First-principles data

monoclinic CoTiNi2Ge4 in Pm, biaxially strained by +3% in the (100) plane by PBEsol => cell volume per atom 14.3 A^3/atom
PdPt2NiSi4 in Pm, at 8 GPa by PBEsol => cell volume per atom 13.6 A^3/atom
SnGe in I-4m2, +0.5% biaxial strain in the (110) plane by GFN1-xTB (tight binding) => cell volume per atom 20.1 A^3/atom
hexagonal GaBNP in P-6m2, biaxially strained by -2.4% in the (0001) plane by CHGNet 0.3.0+D3(BJ) (machine-learned potential) => cell volume per atom 14.7 A^3/atom
monoclinic Ti3Cr3S in Cm, biaxially strained by +1.6% in the (010) plane by LDA => cell volume per atom 13.4 A^3/atom
Fe3NiC4 in Cm by PBE => cell volume per atom 8.2 A^3/atom
GaAlP2 in P-4m2, +1% biaxial strain in the (001) plane by PBE => cell volume per atom 21.1 A^3/atom
monoclinic GeSi2N4 in Pm, -2% axial strain in the [010] direction by LDA => cell volume per atom 10.8 A^3/atom
tetragonal SnSeN2S in I-4m2 by PBEsol => cell volume per atom 15.4 A^3/atom
orthorhombic PbGe7 in Pmm2 by GFN1-xTB (tight binding) => cell volume per atom 26.1 A^3/atom
TiGeSi2N4O2 in P1, +2% uniaxial strain along [010] by PBE => cell volume per atom 13.9 A^3/atom
orthorhombic BAlNSb in Pmm2 by PET-MAD-S 1.6 (machine-learned potential) => cell volume per atom 14.6 A^3/atom
double perovskite Ca2GdTaO6 by PBE+U => cell volume per atom 13.6 A^3/atom
hexagonal ordered Ta0.2Nb0.8N in P-6m2, biaxially strained by -2.4% in the (11-20) plane by MACE-MPA-0 (machine-learned potential) => cell volume per atom 10.6 A^3/atom
anatase TiO2, biaxially strained by -1% in the (001) plane by PBEsol => cell volume per atom 11.3 A^3/atom [measured: unstrained TiO2 (I41/amd): volume 11.17 Å³/atom (diffraction)]
trigonal CoNi7Si4 in P-3m1, 10 GPa by MACE-MPA-0 (machine-learned potential) => cell volume per atom 10.4 A^3/atom
Cu3MnSb2 in P4mm by MACE-MPA-0 (machine-learned potential) => cell volume per atom 17.0 A^3/atom
tetragonal BaNiS2 in P4/nmm, +1% axial strain in the [001] direction by WC => cell volume per atom 21.0 A^3/atom [measured: unstrained BaNiS2 (P4/nmm): volume 21.82 Å³/atom (diffraction)]
tetragonal PbCl2 in P42/mnm by PBEsol => cell volume per atom 32.6 A^3/atom [measured: PbCl2 (Pnma): volume 25.91 Å³/atom (diffraction)]
orthorhombic TaNb2CN2 in Imm2, biaxially strained by +3% in the (001) plane by PBEsol => cell volume per atom 11.1 A^3/atom
orthorhombic ordered HfGe0.5Si0.5O4 in Pmmm by PET-OMAD-S (machine-learned potential) => cell volume per atom 10.7 A^3/atom
tetragonal ZnPbO2 in P4mm by MACE-MPA-0 (machine-learned potential) => cell volume per atom 18.4 A^3/atom
double perovskite LiBa2ReO6 in Fm-3m by PBEsol => cell volume per atom 13.1 A^3/atom
orthorhombic TaWGeSi3 in Amm2 by PET-OMAD-S (machine-learned potential) => cell volume per atom 14.2 A^3/atom
rock-salt GeS by rev-vdW-DF2 => cell volume per atom 19.8 A^3/atom [measured: GeS (Pnma): volume 20.48 Å³/atom (diffraction)]
monoclinic ordered MoTe0.75S1.25 in Cm, biaxially strained by -0.5% in the (100) plane by PET-OMat-S+D3(BJ) (machine-learned potential) => cell volume per atom 19.8 A^3/atom
trigonal CdZn2O3 in P3m1, biaxially strained by +1% in the (0001) plane by MACE-MPA-0 (machine-learned potential) => cell volume per atom 14.0 A^3/atom
cubic CsPbCl3 in Pm-3m, at 2 GPa by PET-MAD-S 1.6+D3(BJ) (machine-learned potential) => cell volume per atom 33.6 A^3/atom [measured: CsPbCl3 (Pm-3m) at ambient pressure: volume 35.22 Å³/atom (diffraction)]
tetragonal ScZnTlC2 in P-4m2 by MACE-MPA-0 (machine-learned potential) => cell volume per atom 16.4 A^3/atom
orthorhombic W2O5 in Cmmm, biaxially strained by -0.5% in the (001) plane by optB88-vdW => cell volume per atom 12.8 A^3/atom
trigonal SnSi2 in P3m1 by LDA => cell volume per atom 24.0 A^3/atom
tetragonal Sn2GeC in P-4m2 by PET-OMat-S (machine-learned potential) => cell volume per atom 22.6 A^3/atom